DFT results

At the MACE-MPA-0 (machine-learned potential) level, V2CrMo3Mn6 (I4mm) (P = 4.5 GPa) shows a volume of 12.4 Å³/atom. According to GGA-PBEsol, Ag2CdSiO4 (I-4) has a volume of 13.1 Å³/atom. At the GGA-PBEsol level, rocksalt MgTe shows a volume of 25.7 Å³/atom. As measured, MgTe (P63mc) has a volume of 32.42 Å³/atom (diffraction). At the MACE-MPA-0+D3(BJ) (machine-learned potential) level, Sb2Se2Te (R-3m) (uniaxially strained by -1% along [11-20]) shows a volume of 27.8 Å³/atom. In experiments on unstrained Sb2Se2Te (R3m), the volume is 28.79 Å³/atom (diffraction).